Computed values

Q: What does r2SCAN+rVV10 give for GdPSeS3 in P21/m?
A: The net magnetic moment μ is 0.00 μB/atom.

Q: What does r²SCAN give for YCrO4 in I41/amd?
A: The net magnetic moment μ is 0.17 μB/atom.

Q: What does r2SCAN+rVV10 give for MnPS3 in P-31m?
A: The net magnetic moment μ is 0.00 μB/atom.

Task: estimate the r2SCAN+rVV10 result for SrCoGa in P4/nmm.
Answer: net magnetic moment μ 0.00 μB/atom

Task: estimate the r2SCAN+U result for BiMoO4 in Cmcm.
Answer: net magnetic moment μ 0.17 μB/atom

Q: What does r²SCAN give for Gd2CBr in P63/mmc?
A: The net magnetic moment μ is 3.69 μB/atom.

Task: estimate the r²SCAN result for TiTa2O6 in P42/mnm.
Answer: net magnetic moment μ 0.00 μB/atom

Task: estimate the r²SCAN result for MgNi2O4 in I41/a.
Answer: net magnetic moment μ 0.29 μB/atom

Q: What does r²SCAN give for YbMn4Al8 in I4/mmm?
A: The net magnetic moment μ is 0.00 μB/atom.

Task: estimate the r2SCAN+rVV10 result for Ag2PbInBr8 in P2/m.
Answer: net magnetic moment μ 0.06 μB/atom

Q: What does r2SCAN+U give for MnV2TeO7 in P-1?
A: The net magnetic moment μ is 0.64 μB/atom.

Q: What does r²SCAN give for Sc12Ni6Ge in Im-3?
A: The net magnetic moment μ is 0.04 μB/atom.

Task: estimate the r²SCAN result for Mn3Al10 in P63/mmc.
Answer: net magnetic moment μ 0.00 μB/atom

Task: estimate the r2SCAN+U result for Ba2NiF6 in I4/mmm.
Answer: net magnetic moment μ 0.00 μB/atom

Q: What does r²SCAN give for GdTaO4 in P2/c?
A: The net magnetic moment μ is 0.00 μB/atom.
In the lab, GdTaO4 (C2/c) shows a saturation moment per atom of 1.147 μB (powder, saturating magnetisation at 2 K and 9 T).

Q: What does r2SCAN+U give for MgZn2V3O8 in C2/m?
A: The net magnetic moment μ is 0.00 μB/atom.

Task: estimate the r²SCAN result for MnCu4In in P63mc.
Answer: net magnetic moment μ 0.71 μB/atom

Q: What does r²SCAN give for ZnFeIrO6 in P-31c?
A: The net magnetic moment μ is 0.00 μB/atom.

Q: What does r²SCAN give for Fe2Co3Ni2 in C2/m?
A: The net magnetic moment μ is 1.78 μB/atom.

Task: estimate the r²SCAN result for Sc6As2S in C2/m.
Answer: net magnetic moment μ 0.00 μB/atom

Q: What does r²SCAN give for Ba5Ru2O9(O2) in C2/c?
A: The net magnetic moment μ is 0.00 μB/atom.

Task: estimate the r²SCAN result for monoclinic Cr3Se4.
Answer: net magnetic moment μ 1.43 μB/atom

Task: estimate the r²SCAN result for FeSb2 in Pnnm.
Answer: net magnetic moment μ 0.00 μB/atom

Q: What does r2SCAN+rVV10 give for CoVSe2 in P-4m2?
A: The net magnetic moment μ is 0.00 μB/atom.